InRhPdZn (F-43m) | PET-OMAD-S (machine-learned potential) | atomic volume 15.0 Å³ per atom
ordered Ge0.75Si0.25O2 (Immm) | rigid-ion Morse (force field) | atomic volume 9.1 Å³ per atom
ordered Mg0.25Cd0.25Hg0.5Te (P-42m) | r²SCAN | atomic volume 35.0 Å³ per atom
AgPb2Br5 (C2/c), at 2 GPa | r²SCAN | atomic volume 28.2 Å³ per atom; vs measured: AgPb2Br5 (C2/c) at ambient pressure: volume = 29.22 Å³/atom (diffraction)
TiMn2O6 (P-31m) | PBEsol (remark: not the ground state) | atomic volume 9.4 Å³ per atom
zircon (ZrSiO4), +1.5% isotropic strain within the (110) plane | vdW-DF-C09 | atomic volume 11.1 Å³ per atom; vs measured: unstrained ZrSiO4 (I41/amd): volume = 10.93 Å³/atom (diffraction)
Cu2In3 (P-3m1) | HSE06 | atomic volume 19.7 Å³ per atom
ordered Ga0.5Al0.5BAs2 (Amm2) | SevenNet-l3i5 (machine-learned potential) | atomic volume 17.9 Å³ per atom
orthorhombic Ti3Sn | LDA | atomic volume 16.8 Å³ per atom
IF (Cmcm) | PET-OMat-S+D3(BJ) (machine-learned potential) (remark: doubtful: it relaxed to a cell whose proportions differ from the given one's by over 8%) | atomic volume 28.1 Å³ per atom
Rh4Ni (I4/m), at 10 GPa | HSE03 | atomic volume 12.6 Å³ per atom
YWO4 (C2/c) | PBEsol | atomic volume 11.9 Å³ per atom
Al4NAs3 (Amm2) | mBEEF | atomic volume 19.1 Å³ per atom
Mn2FeSn3 (Cmmm) | HSE12s (remark: doubtful) | atomic volume 22.2 Å³ per atom
Li2ZnSiS4 (I-4) | mBEEF | atomic volume 19.3 Å³ per atom
Pt2Mo-type MoNi2 (Immm) | r²SCAN | atomic volume 12.0 Å³ per atom
cubic CsGeBr3 (Pm-3m) | B3LYP | atomic volume 36.8 Å³ per atom
Rh5Pt (P4/mmm) | r²SCAN | atomic volume 14.0 Å³ per atom
ordered W0.75Mo0.25S0.5Se1.5 (P3m1) | HSE06+D3(BJ) | atomic volume 18.3 Å³ per atom
Si4C3Ge (I-42m) | PET-OMAD-S (machine-learned potential) | atomic volume 12.5 Å³ per atom
KRbSe (F-43m) | rSCAN | atomic volume 40.7 Å³ per atom
TaAu (P4/nmm), 2/2 superlattice | SCAN | atomic volume 17.0 Å³ per atom
MgHgZnSSe2 (Cc) | LDA | atomic volume 24.0 Å³ per atom
Cu4SiGeTe6 (Cm) | HSE06 | atomic volume 26.7 Å³ per atom
Cu2CdGeSe3S (P1) | PET-OMat-S (machine-learned potential) | atomic volume 23.0 Å³ per atom
Sc2CrAuC (P4/mmm), at 4 GPa | r²SCAN | atomic volume 15.6 Å³ per atom
Al3Ge (Pm-3m) | r2SCAN+D3(BJ) | atomic volume 16.2 Å³ per atom
ScLaZnIn (F-43m) | PBEsol | atomic volume 24.0 Å³ per atom
Pd (Fm-3m), +0.75% biaxial strain in the (111) plane | r²SCAN | atomic volume 15.0 Å³ per atom; vs measured: unstrained Pd (Fm-3m): volume = 14.71 Å³/atom (diffraction)
CaRhP (P-6m2) | PBEsol | atomic volume 19.0 Å³ per atom
ScTe (P-6m2) | PET-OMAD-S (machine-learned potential) | atomic volume 24.3 Å³ per atom; vs measured: ScTe (P63/mmc): volume = 24.71 Å³/atom (293 K, diffraction)
Pb3Be2S5 (R-3m) | r²SCAN | atomic volume 20.3 Å³ per atom